Compound & Space group & System & measured & Method & Remark & Mean atomic volume [A^3/atom] \\
\hline
CsKS & F-43m & - & - & PET-OMat-S+D3(BJ) (machine-learned potential) & - & 39.2 \\
SrAgP & P6_3/mmc & - & volume 23.09 Å³/atom (diffraction) & optB88-vdW & - & 23.7 \\
ordered Mg0.25Cd0.5Zn0.25S & Pm & - & - & DFT-LDA & - & 22.4 \\
ordered Ti0.5Zr0.5TaSi & I4mm & - & - & DFT (PBEsol) & - & 17.0 \\
Au2AgSn & P4/mmm & - & - & DFT (PBEsol) & - & 18.7 \\
ZnSn2C3N6 & C2/m & P = 16 GPa & - & HISS+SOC & - & 11.7 \\
TaW3Mo4 & Pmmm & - & - & PET-OMat-S (machine-learned potential) & - & 16.2 \\
Pb2HfSe4 & I4/mmm & - & - & DFT (PBEsol) & - & 28.1 \\
yttrium orthovanadate & I4_1/amd & - & volume 13.28 Å³/atom (diffraction) & mBEEF & - & 13.4 \\
tungsten dioxide & Fm-3m & - & WO2 (P21/c): volume 11.09 Å³/atom (diffraction) & MS-B86bl & - & 10.0 \\
pyrite palladium diselenide & - & P = 16 GPa & PdSe2 (Pbca) at ambient pressure: volume 21.20 Å³/atom (diffraction) & SG4 & - & 17.1 \\
Be2Ti & P6/mmm & - & - & HSE06 hybrid DFT & - & 11.2 \\
Gd2ScInO & P4/mmm & - & - & DFT (PBEsol) & not the ground state; doubtful & 20.3 \\
CaYCuSi & F-43m & - & - & PBEsol+SOC & - & 20.9 \\
BaLaNO & R3m & (10-10) plane strained biaxially by +1.5% & - & PBEsol+D4 & - & 19.4 \\
Zn2PbSiSbP3 & P1 & - & - & PET-MAD-S 1.6 (machine-learned potential) & - & 23.3 \\